DFT results

geikielite (MgTiO3) (R-3, no. 148), +3% biaxial strain in the (11-20) plane
functional: BEEF-vdW
atomic volume: 11.0 Å³ per atom
observed: unstrained MgTiO3 (R-3): volume = 10.25 Å³/atom (diffraction)

Cs2CaCl4 (I4/mmm, no. 139)
functional: vdW-DF3-opt2
atomic volume: 34.5 Å³ per atom

In7P2As3Sb2 (R3m, no. 160), -2.25% uniaxial strain along [1-100]
functional: r²SCAN
wavenumber of the lowest-lying optical phonon at the Brillouin zone centre (negative if imaginary): 22.81 cm⁻¹

HfNbP (P-62m, no. 189)
functional: LDA
density of states N(E) averaged over approximately E_F ± 0.2 eV: 0.939 states/eV per atom

Ga2AlP3 (P3m1, no. 156)
functional: GLLB-SC
computed min. direct gap: 3.090 eV

LiBiTe2 (R-3m, no. 166)
functional: B1WC
computed band gap: 1.73 eV

CaSnSe2 (R-3m)
functional: BEEF-vdW
m_h* (harmonic average over directions): 0.287 mₑ
arithmetic mean of the Voigt and Reuss shear moduli: 27.15 GPa
Hill Young's modulus E_H: 67.73 GPa
c11: 77.17 GPa
c12: 23.41 GPa

Rb4SSe (P4/mmm, no. 123), -0.5% biaxial strain in the (001) plane
functional: HSE03+SOC
computed min. direct gap: 2.513 eV
strain energy: 0.203 meV/atom
average in-plane normal stress (+ tensile, − compressive): -0.157 GPa

NiCuSb2 (P-3m1), +2% biaxial strain in the (11-20) plane
functional: rev-vdW-DF2
atomic volume: 19.6 Å³ per atom
observed: unstrained NiCuSb2 (P-3m1): volume = 18.26 Å³/atom (diffraction)

CsZnScF6 (P312, no. 149)
functional: r²SCAN
ρ_calc: 3.526 g/cm3
mean nearest-neighbour distance: 2.136 Å
cell length a: 5.488 Å
unit-cell parameter c: 6.450 Å
average of the 6 shortest interatomic distances from the Sc site: 2.025 Å

SnNb3C2Ge2 (Pmm2, no. 25)
functional: optB88-vdW
computed band gap: 0.00 eV

MgBe2P2 (P-3m1, no. 164)
functional: PET-OMat-S (machine-learned potential)
remark: without LO-TO splitting
ω_max(Γ): 506 cm⁻¹

Mg2HfZr7Zn2 (I4mm, no. 107)
functional: GGA-PBEsol
ΔH_f: -0.08 eV per atom

SrBeSi2As4 (I-4, no. 82)
functional: r²SCAN
atomic volume: 22.8 Å³ per atom

CsK4F5 (C2/m)
functional: PET-MAD-S 1.6+D3(BJ) (machine-learned potential)
arithmetic mean of the Voigt and Reuss shear moduli: 15.37 GPa
Hill Young's modulus E_H: 40.02 GPa
highest Gamma-point phonon wavenumber of the calculated cell: 272.3 cm⁻¹
Hill-averaged Poisson ratio: 0.301
v_L (polycrystal): 4.121 km/s
S-wave velocity of the polycrystalline material: 2.197 km/s

A15 Ta3Au (Pm-3n, no. 223), -0.5% biaxial strain in the (001) plane
functional: EAM (force field)
wavenumber of the lowest-lying optical phonon at the Brillouin zone centre (negative if imaginary): 63.89 cm⁻¹

SrGeN2 (I-42d)
functional: GGA-PBEsol
bulk elastic modulus: 116 GPa

stannite-type Cu2MnSnS4, +1.5% biaxial strain in the (110) plane
functional: AM05
computed band gap: 0.00 eV
observed: unstrained Cu2MnSnS4 (stannite, I-42m): band gap = 1.59 eV (direct)

LaAgMgCd4 (P4/mmm, no. 123)
functional: r²SCAN
remark: without LO-TO splitting
ω_max(Γ): 191 cm⁻¹

Cd2Zn2SSe3 (P3m1, no. 156)
functional: GGA-PBEsol
atomic volume: 24.4 Å³ per atom

Li2Hg2TeSe (C2/m, no. 12)
functional: HSE06
S-wave velocity of the polycrystalline material: 1.186 km/s
θ_D^el: 131.1 K

CsAlF4 (P4/mmm, no. 123)
functional: LDA
wavenumber of the lowest-lying optical phonon at the Brillouin zone centre (negative if imaginary): 89.49 cm⁻¹

Rb2SiGeH6 (Pm, no. 6)
functional: N12
low-frequency dielectric constant: 7.0

SnGeSi4 (Imm2, no. 44), at 2 GPa
functional: HSE06
computed band gap: 0.84 eV

ZrV3C4 (Pmmm, no. 47)
functional: HSEsol
computed band gap: 0.00 eV

Mg3Sc6Hf2Ti (Cmmm, no. 65)
functional: r²SCAN
ρ_calc: 4.503 g/cm3
mean nearest-neighbour distance: 3.131 Å
cell length a: 4.558 Å
b: 13.69 Å
unit-cell parameter c: 8.835 Å
mean interatomic distance between hafnium and its 12 nearest neighbouring atoms: 3.155 Å

LaCuAs (P6_3/mmc, no. 194), on the lattice of LaAgAs
functional: r²SCAN
density of states N(E) averaged over approximately E_F ± 0.2 eV: 0.911 states/eV per atom

CaCuAl (P4/nmm)
functional: GGA-PBEsol
bulk elastic modulus: 52 GPa

In7P2Sb5 (R3m)
functional: PET-MAD-S 1.6+D3(BJ) (machine-learned potential)
atomic volume: 31.7 Å³ per atom

AgBiOSe (P4/nmm, no. 129), -1.5% biaxial strain in the (110) plane
functional: optB86b-vdW
computed min. direct gap: 0.469 eV

Ba2ScO3F (P4/nmm, no. 129)
functional: HSE06
computed min. direct gap: 5.250 eV
m_h* (harmonic average over directions): 2.007 mₑ
arithmetic mean of the Voigt and Reuss shear moduli: 44.11 GPa
Hill Young's modulus E_H: 113.7 GPa
c11: 161.3 GPa
c12: 64.77 GPa

Cs2K2ZnAs2 (R-3m)
functional: SevenNet-0 (machine-learned potential)
remark: without LO-TO splitting
ω_max(Γ): 302 cm⁻¹